Computed values

MEAM (force field) gives trigonal Al$_3$Pt$_2$ (No. 164) a volume per atom of 16.2 Å^3/atom.

r²SCAN predicts that orthorhombic RbCsSiBrI$_5$ (No. 44) (ε$_{biax}$ = +1.6% in the (001) plane) has a volume per atom of 41.6 Å^3/atom.

WC gives orthorhombic Bi$_2$Zn$_3$Pt$_3$ (No. 25) (remark: doubtful: it includes the strain energy of another functional's geometry) a formation energy per atom of -0.10 eV/atom.

Experiment gives ZnS (P63mc) a volume of 19.81 Å³/atom (4-layer polytype, diffraction). PBE gives 4H-ZnS (P63mc) a volume per atom of 20.2 Å^3/atom.

PBE gives tetragonal NbZrPb$_2$O$_6$ (No. 123) (uniaxial [001] strain of +3%) a theoretical band-gap energy of 0.00 eV.

PBE predicts that monoclinic AlGa$_2$GdO$_6$ (No. 8) has an average nearest-neighbor distance at the 6-coordinate Gd site of 2.276 Å.

PBEsol gives rhombohedral Al$_2$NiCo (No. 160) a volume per atom of 12.5 Å^3/atom.

r²SCAN gives rhombohedral PdCa$_4$O$_6$ (No. 167) (ε$_{biax}$ = -3.6% in the (0001) plane) a strain along the (0001) plane normal of 2.348 %.